1. rhombohedral AgZrS2 (R3m): revPBE formation energy -0.89 eV per atom
2. orthorhombic Hg4SSe2Te (Amm2): PBE+D3(BJ) (remark: doubtful: it includes the strain energy of another functional's geometry) formation energy -0.16 eV per atom
3. rhombohedral FeNiSi4 (R-3m): DFT (PBE) formation energy -0.37 eV per atom
4. rhombohedral PbZnS2 (R-3m): PW91 formation energy -0.49 eV per atom
5. monoclinic In5Al3P4As4 (Cm): SevenNet-l3i5+D3(BJ) (machine-learned potential) formation energy -0.29 eV per atom
6. orthorhombic Zr3SiO8 (Amm2): MACE-MPA-0+D3(BJ) (machine-learned potential) formation energy -3.21 eV per atom
7. rhombohedral Ti2Si3C3Sn2 (R3m): DFT (LDA) formation energy 0.30 eV per atom
8. monoclinic InGaAlP3 (Cc): DFT (LDA) (remark: doubtful: it includes the strain energy of another functional's geometry) formation energy -0.39 eV per atom
9. Zr3C2N (P-31m): r²SCAN+D3(BJ)-ATM (remark: doubtful: it includes the strain energy of another functional's geometry) formation energy -1.22 eV per atom
10. LiNiZn2 (Fm-3m): PW91 formation energy -0.26 eV per atom
11. trigonal NaMgGa2Ge2 (P3m1): PET-OMat-S (machine-learned potential) formation energy -0.09 eV per atom
12. monoclinic ordered In0.5Ga0.5N (Cm): PET-OMAD-S (machine-learned potential) formation energy -0.26 eV per atom
13. monoclinic CrNbC (P2/m): PET-OMat-S (machine-learned potential) formation energy -0.26 eV per atom
14. tetragonal BaPbO2S (P4/mmm): DFT (PBE) formation energy -1.24 eV per atom
15. orthorhombic Nb3ZrO8 (Cmmm): DFT (r2SCAN) formation energy -2.87 eV per atom
16. orthorhombic Pb3Hf3N8 (Imm2): DFT (PBE) (remark: doubtful) formation energy -0.18 eV per atom
17. ZrTeO4 (Cmmm): SevenNet-l3i5 (machine-learned potential) formation energy -2.03 eV per atom
18. monoclinic ordered Ge0.5Si0.5O2 (P2): AM05 (remark: doubtful: it includes the strain energy of another functional's geometry) formation energy -2.03 eV per atom
19. orthorhombic CaSrNb2O6 (Pmm2): DFT (r2SCAN) (remark: doubtful: it includes the strain energy of another functional's geometry) formation energy -3.03 eV per atom
20. trigonal MoSSe (P3m1): optB88-vdW formation energy -0.61 eV per atom
21. NaCl-type mercury sulfide, R3m starting geometry: PET-OMAD-S (machine-learned potential) (remark: doubtful: it includes the strain energy of another functional's geometry) formation energy -0.07 eV per atom [measured: HgS (α (cinnabar), P3121): formation enthalpy -58.2 kJ/mol (298 K)]
22. hexagonal SiS2 (silicon disulfide) (P6_3/mmc): PBE+D3(BJ) formation energy -0.26 eV per atom [measured: SiS2 (Ibam): formation enthalpy -250 kJ/mol (298 K, thermochemical tables)]
23. cubic perovskite strontium manganite: LAK (remark: not the ground state; doubtful: it includes the strain energy of another functional's geometry) formation energy -2.58 eV per atom
24. orthorhombic HfSnSe4 (Cmmm): DFT (PBE) formation energy -0.66 eV per atom